{"compound": "TiAs₂S₆", "space_group": "R3", "method": "HSE06+D3", "remark": "without LO-TO splitting", "highest optical phonon frequency at Γ [cm⁻¹]": 428}
{"compound": "LuCo₂Ge₂", "space_group": "I4/mmm", "system": "[001] axis strained uniaxially by -3%", "method": "HISS", "softest optical mode frequency at q = 0 (negative if unstable) [cm⁻¹]": 120.0}
{"compound": "ordered Cd₀.₅Hg₀.₅Se", "space_group": "P4/mmm", "method": "vdW-DF-cx", "density of states within about 0.4 eV of the Fermi energy [states/eV per atom]": 0.308, "Γ-point frequency of the computational cell's topmost phonon branch [cm⁻¹]": 169.5}
{"compound": "ordered Cd₀.₇₅Hg₀.₂₅S₀.₂₅Te₀.₇₅", "space_group": "R3m", "method": "Stillinger-Weber (force field)", "incompressibility [GPa]": 47}
{"compound": "La3Y3Zn3Mg2Al", "space_group": "Imm2", "method": "rVV10", "density of states within about 0.4 eV of the Fermi energy [states/eV per atom]": 0.950}
{"compound": "CsNa₂TlCl₄", "space_group": "P2/m", "method": "HSE06 hybrid DFT", "incompressibility [GPa]": 19}
{"compound": "Sr3Cu2O5", "space_group": "Immm", "method": "HSE06 hybrid DFT", "theoretical band gap E_g [eV]": 0.0}
{"compound": "Cu₂GeO₃", "space_group": "Imm2", "method": "DFT (PBEsol)", "density of states within about 0.2 eV of the Fermi energy [states/eV per atom]": 0.135}
{"compound": "YCu₅", "space_group": "F4̄3m", "method": "DFT (PBEsol)", "theoretical band gap E_g [eV]": 0.0}
{"compound": "Ti₃MoCuNi", "space_group": "I4/mmm", "system": "+2% isotropic strain within the (110) plane", "method": "DFT (PBEsol)", "remark": "without LO-TO splitting", "highest optical phonon frequency at Γ [cm⁻¹]": 278}
{"compound": "SrCaCdI₆", "space_group": "P312", "method": "r2SCAN+D3(BJ)", "remark": "doubtful", "CBM effective mass [m₀]": 0.47}
{"compound": "Rb₂NaInBr₄", "space_group": "P2/m", "method": "HSE06 hybrid DFT", "theoretical band gap E_g [eV]": 3.6}
{"compound": "CaB₂C₂", "space_group": "I4/mcm", "method": "DFT (PBEsol)", "directionally averaged lattice thermal conductivity κ_L at 300 K [W/m-K]": 32.07, "κ_L perpendicular to c at 300 K [W/m-K]": 41.14, "c-axis lattice thermal conductivity at 300 K [W/m-K]": 13.93, "average κ_L at 300 K (isotopically pure) [W/m-K]": 35.47}
{"compound": "wurtzite AlSb", "space_group": "P6₃mc", "system": "(0001) biaxial strain, ε_∥ = -2.25%, ε_⊥ = 0", "method": "r2SCAN meta-GGA", "theoretical E_g (direct) [eV]": 1.675, "measured": "unstrained AlSb (F-43m): smallest direct gap = 2.22 eV (300 K, optical)"}
{"compound": "CaPb₃", "space_group": "Pm3̄m", "method": "r2SCAN meta-GGA", "density of states within about 0.4 eV of the Fermi energy [states/eV per atom]": 0.423, "Γ-point frequency of the computational cell's topmost phonon branch [cm⁻¹]": 151.9}
{"compound": "CuAuIn₄", "space_group": "P4/mmm", "method": "DFT-LDA", "density of states within about 0.4 eV of the Fermi energy [states/eV per atom]": 0.297}
{"compound": "V₅Au", "space_group": "Cmmm", "method": "vdW-DF3-opt1", "density of states within about 0.2 eV of the Fermi energy [states/eV per atom]": 0.936}
{"compound": "Hf2ZrN", "space_group": "Cmmm", "system": "-1.2% uniaxial strain along [010]", "method": "optB88-vdW", "density of states within about 0.2 eV of the Fermi energy [states/eV per atom]": 0.448, "mean Fermi speed [10⁵ m/s]": 3.967}
{"compound": "BaSrAg₂S₂Se", "space_group": "Cm", "system": "P = 2 GPa", "method": "DFT (PBEsol)", "remark": "doubtful", "mean clamped-ion dielectric constant": 7.656, "zero-frequency electronic refractive index (directional average)": 2.767}
{"compound": "La₂InNiB₂N₂", "space_group": "P4̄m2", "method": "DFT-LDA", "formation energy from the elements [eV/atom]": -1.0}
{"compound": "SrSn₄Se₅", "space_group": "Immm", "system": "[010] axis strained uniaxially by -2%", "method": "DFT (PBEsol)", "softest optical mode frequency at q = 0 (negative if unstable) [cm⁻¹]": 39.10}
{"compound": "Y₂ZrN₃", "space_group": "P3̄m1", "method": "DFT-LDA", "remark": "without LO-TO splitting", "highest optical phonon frequency at Γ [cm⁻¹]": 523}
{"compound": "Ga5Sb3Te3", "space_group": "Pmm2", "method": "PET-MAD-S 1.6 (machine-learned potential)", "incompressibility [GPa]": 36}
{"compound": "ScSeF", "space_group": "C2/m", "method": "rVV10", "volume per atom [Å³ per atom]": 18}
{"compound": "CaGeTe2", "space_group": "P4/mmm", "method": "DFT-LDA", "CBM effective mass [m₀]": 0.08}
{"compound": "ordered In₀.₈Ga₀.₂N", "space_group": "C2/m", "method": "HISS", "theoretical E_g (direct) [eV]": 2.456, "measured": "In0.8Ga0.2N (alloy, P63mc): band gap = 0.98 eV (film, 10 K, photoluminescence)"}
{"compound": "Sc₄AsP₂Te", "space_group": "Cmmm", "method": "r2SCAN meta-GGA", "cell parameter a [Å]": 7.803, "b-axis length [Å]": 10.99, "c lattice constant [Å]": 3.881, "theoretical density [g/cm^3]": 4.432, "average nearest-neighbour interatomic distance [Å]": 2.700}
{"compound": "Y3ScO", "space_group": "Pm-3m", "method": "HSE06 hybrid DFT", "volume per atom [Å³ per atom]": 23}
{"compound": "ZnGa₂ZrN₄", "space_group": "I4̄", "method": "SevenNet-0+D3(BJ) (machine-learned potential)", "volume per atom [Å³ per atom]": 13}
{"compound": "ZrCoBi", "space_group": "F4̄3m", "system": "+2% strain along [110], no Poisson relaxation", "method": "DFT-LDA", "elastic strain energy [meV atom⁻¹]": 5.332, "axial stress under uniaxial loading (tensile positive) [GPa]": 4.408}
{"compound": "Hf₂OSe", "space_group": "R3m", "method": "r2SCAN meta-GGA", "formation energy from the elements [eV/atom]": -1.6}
{"compound": "Ge₃N₂O₃", "space_group": "Cmcm", "method": "HSE06 hybrid DFT", "remark": "without LO-TO splitting", "highest optical phonon frequency at Γ [cm⁻¹]": 916}